{"formula": "Ba2SrPbPt2O6", "sg": "Cm, no. 8", "case": "+0.8% biaxial strain in the (010) plane", "xc": "DFT-HSE06", "calculated direct band gap [eV]": 2.130, "E(ε) − E(0) [meV/atom]": 1.166, "mean in-plane stress (negative in compression) [GPa]": 1.380}
{"formula": "LiO2Cl", "sg": "Cmcm, no. 63", "case": "at 3 GPa", "xc": "BEEF-vdW", "calculated direct band gap [eV]": 3.326}
{"formula": "BAl3Sb4", "sg": "R3m, no. 160", "case": "at 0.5 GPa", "xc": "DFT-HSE06", "remark": "doubtful", "calculated direct band gap [eV]": 0.214}
{"formula": "ordered SrSe0.8Te0.2", "sg": "Immm, no. 71", "xc": "r²SCAN0", "calculated direct band gap [eV]": 3.904}
{"formula": "pseudocubic Si3P4", "sg": "P-43m", "case": "-0.75% biaxial strain in the (110) plane", "xc": "TPSS", "calculated direct band gap [eV]": 0.563}
{"formula": "Sn4SSeTe2", "sg": "R3m, no. 160", "case": "+2.4% biaxial strain in the (11-20) plane", "xc": "revPBE0", "remark": "doubtful: the cells may differ in a second way, such as a distortion that only some of them made, so their differences needn't come from the stated change", "calculated direct band gap [eV]": 1.190, "E(ε) − E(0) [meV/atom]": 5.585}
{"formula": "In2Al2PSb2As", "sg": "C2, no. 5", "case": "on the lattice of Ga2Al2PSb2As", "xc": "DFT-PBEsol", "calculated direct band gap [eV]": 1.239}
{"formula": "Ca2ScNbO6", "sg": "R-3, no. 148", "xc": "TPSSh", "calculated direct band gap [eV]": 4.392}
{"formula": "indium monotelluride", "sg": "P-3m1, no. 164", "xc": "MS2", "calculated direct band gap [eV]": 0.421, "measured": "InTe (tetragonal TlSe-type, I4/mcm): band gap = 0.4 eV (77 K, scanning tunnelling spectroscopy)"}
{"formula": "MgAu2F8", "sg": "C2/m", "case": "-4.5% biaxial strain in the (001) plane", "xc": "PBE0", "calculated direct band gap [eV]": 4.729}
{"formula": "BeGaAlTe4", "sg": "I-4, no. 82", "case": "+0.8% biaxial strain in the (001) plane", "xc": "GLLB-SC", "calculated direct band gap [eV]": 2.471}
{"formula": "Be3ZnO4", "sg": "I-42m, no. 121", "xc": "DFT (LDA)", "calculated direct band gap [eV]": 4.627}
{"formula": "Ga4CO4", "sg": "I-4", "case": "+1.5% uniaxial strain along [110], other dimensions held", "xc": "DFT-HSE06", "calculated direct band gap [eV]": 3.435}
{"formula": "CdPb2I6", "sg": "C2/m, no. 12", "case": "on the lattice of MgPb2I6", "xc": "PBEsol+SOC", "calculated direct band gap [eV]": 1.863}
{"formula": "cesium lead bromide", "sg": "I4/mcm, no. 140", "case": "+0.8% biaxial strain in the (110) plane", "xc": "revM06", "calculated direct band gap [eV]": 4.127}
{"formula": "Fr6Se2IBr", "sg": "P-6m2, no. 187", "case": "-2% biaxial strain in the (0001) plane", "xc": "TASK", "calculated direct band gap [eV]": 3.962}
{"formula": "InGa2P3", "sg": "Imm2, no. 44", "xc": "DFT-HSE06", "calculated direct band gap [eV]": 2.090}
{"formula": "BeZnTe2", "sg": "R3m", "case": "+1.2% biaxial strain in the (0001) plane", "xc": "TASK", "calculated direct band gap [eV]": 3.188}
{"formula": "ordered Hf0.5Ti0.5S3", "sg": "Pm, no. 6", "xc": "DD-r²SCANH", "calculated direct band gap [eV]": 1.625}
{"formula": "SrMg2N2", "sg": "P-3m1, no. 164", "case": "+1% biaxial strain in the (0001) plane", "xc": "DFT-HSE06", "calculated direct band gap [eV]": 2.792}
{"formula": "NaCl-type magnesium selenide", "case": "+3% biaxial strain in the (110) plane", "xc": "DFT-HSE06", "calculated direct band gap [eV]": 3.027, "measured": "unstrained MgSe (zinc blende, F-43m): band gap = 4.05 eV (300 K)"}
{"formula": "BeCu2I4", "sg": "I-42m, no. 121", "xc": "DFT-HSE06", "calculated direct band gap [eV]": 3.719}
{"formula": "Tl2ZrCl4IBr", "sg": "Cm, no. 8", "xc": "DFT-r2SCAN", "calculated direct band gap [eV]": 2.996}
{"formula": "Ca3Sn2PbS6", "sg": "C2/m, no. 12", "xc": "DFT-HSE06", "calculated direct band gap [eV]": 0.237}
{"formula": "KYTe2", "sg": "R3m, no. 160", "xc": "DFT-r2SCAN", "calculated direct band gap [eV]": 2.457}
{"formula": "Ga3BP4", "sg": "P-4m2, no. 115", "xc": "DFT-r2SCAN", "calculated direct band gap [eV]": 0.910}
{"formula": "Ba2Sr2P2O", "sg": "I4/mmm, no. 139", "case": "+2% biaxial strain in the (001) plane", "xc": "RS-DDH", "calculated direct band gap [eV]": 1.462}
{"formula": "SnHfSi2O8", "sg": "Cmmm, no. 65", "case": "on the lattice of SnGeSi2O8", "xc": "TASK", "calculated direct band gap [eV]": 5.275}
{"formula": "ordered Cd0.5Hg0.5O", "sg": "R-3m, no. 166", "xc": "DFT-HSE06", "calculated direct band gap [eV]": 2.016}
{"formula": "Ba4Ge3O10", "sg": "I4/mmm, no. 139", "xc": "DFT-HSE06", "calculated direct band gap [eV]": 2.301}
{"formula": "27R-silicon carbide", "case": "+3% uniaxial strain along [1-100]", "xc": "r²SCAN0", "calculated direct band gap [eV]": 5.154, "measured": "unstrained SiC (cubic, F-43m): smallest direct gap = 6.0 eV (300 K)"}
{"formula": "MgCdSSe", "sg": "P3m1", "case": "at 2 GPa", "xc": "M06-SX", "calculated direct band gap [eV]": 2.407}